First-principles data

With DFT-HSE06, we obtain for MgHgZn<sub>2</sub>Se<sub>4</sub> (space group I-42m) an E<sub>form</sub> of -0.9 eV atom⁻¹.
Calculations on Au<sub>5</sub>Sn<sub>4</sub>(101) surface (space group I4/m) (11.3 Å film) with DFT-HSE06 (remark: doubtful) yield a density of states N(E) averaged over approximately E<sub>F</sub> ± 0.2 eV of 0.265 states/eV per atom.
Calculations on NaCdAs(110) surface (space group F-43m) (4.6 Å film) with DFT-HSE06 (remark: doubtful: it includes the strain energy of another functional's geometry) yield a surface energy σ of 0.3 J m⁻².
With DFT-r2SCAN, we obtain for the (100) surface of NbNiSi (space group P4/nmm) (8.8 Å film) a computed band gap of 0.0 eV.
Calculations on tantalum substituting for tellurium in Ag<sub>2</sub>TeSe<sub>4</sub> (space group Pbam) (1 in 4) with DFT-HSE06 yield a density of states N(E) averaged over approximately E<sub>F</sub> ± 0.4 eV of 0.405 states/eV per atom.
Calculations on a neutral Co vacancy (site 2 of 3) in FeCo5Ni12 (space group Cmmm) (36-atom cell, from the pure elements) with DFT-r2SCAN yield a ΔE<sub>f</sub> of 1.9 eV.
With DFT-PBEsol, we obtain for BaTb<sub>2</sub>PdO<sub>5</sub> (space group P4/mbm) an atomic volume of 14 Å³/atom. As measured, it has a volume of 14.06 Å³/atom (diffraction).
With DFT-r2SCAN, we obtain for La<sub>5</sub>CuBi<sub>3</sub> (space group P6<sub>3</sub>/mcm) a density of states N(E) averaged over approximately E<sub>F</sub> ± 0.4 eV of 1.030 states/eV per atom.
Calculations on VNbO<sub>4</sub>(001) surface (space group C2/m) (12.5 Å film) with AM05 yield a vacuum work function of 3.8 eV.
With DFT-PBEsol, we obtain for Mg<sub>2</sub>Ag<sub>2</sub>In(100) surface (space group P4/mbm) (7.5 Å film) (remark: doubtful) a density of states N(E) averaged over approximately E<sub>F</sub> ± 0.2 eV of 0.396 states/eV per atom.
With vdW-DF3-opt1, we obtain for Ti<sub>3</sub>Cu<sub>2</sub>Ga(110) surface (space group P4/mmm) (7.9 Å film) (remark: doubtful: it includes the strain energy of another functional's geometry) a surface energy σ of 2.0 J m⁻².
With DFT-HSE06, we obtain for Mg<sub>8</sub>Pd<sub>2</sub>Sn<sub>3</sub>(100) surface (space group Cmmm) (4.3 Å film) a vacuum work function of 3.6 eV.
With DFT-r2SCAN, we obtain for Y<sub>2</sub>Sb(100) surface (space group I4/mmm) (6.6 Å film) a surface energy σ of 0.9 J m⁻².
Calculations on the (11-20) surface of GaAl3BAs5 (space group R3m) (5.8 Å film) with MS-PBEl yield a VBM depth below vacuum of 4.7 eV.
With DFT-PBEsol, we obtain for Au<sub>5</sub>Ga<sub>2</sub>Ge<sub>2</sub> (space group C2/m) a density of states N(E) averaged over approximately E<sub>F</sub> ± 0.2 eV of 0.368 states/eV per atom.
Calculations on the (100) surface of Tl2HSBr (space group P21/m) (6.0 Å film) with N12 yield a VBM depth below vacuum of 4.8 eV.